{"formula": "Na2PtS2", "sg": "Immm", "case": "+1.6% uniaxial strain along [010], other dimensions held", "xc": "HSE", "theoretical smallest direct gap [eV]": 2.665, "directionally averaged hole effective mass (harmonic mean) [m_e]": 1.056, "E(ε) − E(0) [meV per atom]": 1.081, "uniaxial normal stress (compression negative) [GPa]": 1.289}
{"formula": "SrMg2Ag2", "sg": "I4/mmm", "xc": "r²SCAN", "mean atomic volume [Å3/atom]": 24.8}
{"formula": "EuPtAl2", "sg": "R-3m", "xc": "MACE-MPA-0 (machine-learned potential)", "formation energy from the elements [eV atom⁻¹]": -0.77}
{"formula": "Cr3Co", "sg": "Pm-3n", "xc": "GGA-PBEsol", "unit-cell parameter a [Å]": 4.432, "density [g/cm3]": 8.197, "average nearest-neighbor distance [Å]": 2.282, "d_min(Co–first shell) [Å]": 2.478, "distance from cobalt to the furthest atom in its first coordination sphere [Å]": 2.478}
{"formula": "TiAgCo2", "sg": "P4/mmm", "xc": "r²SCAN", "remark": "doubtful", "bulk modulus B0 [GPa]": 156}
{"formula": "Sb4Te3", "sg": "R-3m", "xc": "r2SCAN+rVV10", "mean atomic volume [Å3/atom]": 32.2}
{"formula": "eriochalcite (H4CuO2Cl2)", "case": "pressure: 5 GPa", "xc": "r2SCAN+D3(BJ)", "mean atomic volume [Å3/atom]": 10.3, "experiment": "H4CuO2Cl2 (Pmna) at ambient pressure: volume = 12.48 Å³/atom (diffraction)"}
{"formula": "L1₁-ordered PtCu", "xc": "r2SCAN+rVV10", "near-Fermi-level density of states (DOS, window half-width ≈ 0.2 eV) [states/eV per atom]": 0.393, "mean Fermi velocity ⟨vF⟩ [10⁵ m/s]": 7.954}
{"formula": "2H-SrNiO3", "xc": "PBEsol+DMFT", "largest local d moment surviving at long times in the paramagnet [μ_B]": 0.000, "max. instantaneous d moment [μ_B]": 1.175}
{"formula": "Cu4As6N12O", "sg": "I-43m", "xc": "GGA-PBEsol", "near-Fermi-level density of states (DOS, window half-width ≈ 0.4 eV) [states/eV per atom]": 0.593, "electron spin polarization in an energy window around EF [%]": -20.04, "max. atomic spin moment ms [μ_B]": 0.336}
{"formula": "IrPt4Al5", "sg": "P4/mmm", "case": "constrained to the IrCo4Al5 lattice", "xc": "PET-OMat-S (machine-learned potential)", "elastic constant C11 [GPa]": 421.6, "elastic constant C12 [GPa]": 419.4, "elastic constant C13 [GPa]": 441.0, "elastic constant C33 [GPa]": 415.9, "elastic constant C44 [GPa]": 178.7}
{"formula": "SnPb3O6", "sg": "R3", "xc": "rev-vdW-DF2", "bulk modulus B0 [GPa]": 55}
{"formula": "TiV6Mn2", "sg": "C2/m", "xc": "r²SCAN", "near-Fermi-level density of states (DOS, window half-width ≈ 0.2 eV) [states/eV per atom]": 0.949, "Voigt–Reuss–Hill shear modulus [GPa]": 63.55, "modulus of elasticity (Hill average) [GPa]": 172.8, "νH": 0.359, "polycrystalline longitudinal sound velocity [km/s]": 6.590, "aggregate shear-wave velocity VS [km/s]": 3.089}
{"formula": "PbBi2Te2Se2", "sg": "P2/m", "case": "-1.5% [100] uniaxial strain", "xc": "GFN1-xTB (tight binding)", "E(ε) − E(0) [meV per atom]": 0.707, "uniaxial normal stress (compression negative) [GPa]": -0.555}
{"formula": "CuFeO2", "sg": "C2/m", "xc": "GGA-PBEsol", "formation energy from the elements [eV atom⁻¹]": -0.94, "experiment": "CuFeO2 (R-3m): formation enthalpy = -127.3 kcal/mol, or -1.38 eV/atom (single crystal, 298 K)"}
{"formula": "Ti2CdBr4", "sg": "C2/m", "xc": "r2SCAN+rVV10", "formation energy from the elements [eV atom⁻¹]": -1.17}
{"formula": "Ta4Mo", "sg": "I4/m", "xc": "PET-OMat-S (machine-learned potential)", "remark": "without LO-TO splitting", "highest-frequency Γ mode without LO–TO splitting [cm^-1]": 193}
{"formula": "C6H6Se4", "sg": "P21", "xc": "LDA", "remark": "doubtful: it includes the strain energy of another functional's geometry", "formation energy from the elements [eV atom⁻¹]": 0.26}
{"formula": "MgCdZnSe3", "sg": "P63mc", "case": "pressure: 1.5 GPa", "xc": "evGW0@r2SCAN", "theoretical E_gap [eV]": 2.53}
{"formula": "SbB3N4", "sg": "Cm", "xc": "LDA", "remark": "doubtful: the gap is so narrow that the bands may be crossed or inverted", "theoretical E_gap [eV]": 0.11}
{"formula": "RuNi6Cu5", "sg": "Immm", "xc": "GGA-PBEsol", "magnetization M [μB per atom]": 0.21}
{"formula": "Au3PS4", "sg": "P-43m", "xc": "GGA-PBEsol", "νH": 0.445, "polycrystalline longitudinal sound velocity [km/s]": 3.543, "aggregate shear-wave velocity VS [km/s]": 1.119, "Debye temperature from elastic wave velocities [K]": 138.6}
{"formula": "BaCu2O2", "sg": "I41/amd", "case": "biaxial ε∥ = +3%, (110) plane", "xc": "rigid-ion Morse (force field)", "remark": "doubtful: it relaxed to a cell whose proportions differ from the given one's by over 8%", "E(ε) − E(0) [meV per atom]": 7.254, "average in-plane stress (σxx + σyy)/2 (tensile > 0) [GPa]": 2.378}
{"formula": "Ni3Cu5", "sg": "P4mm", "xc": "r²SCAN", "mean atomic volume [Å3/atom]": 11.0}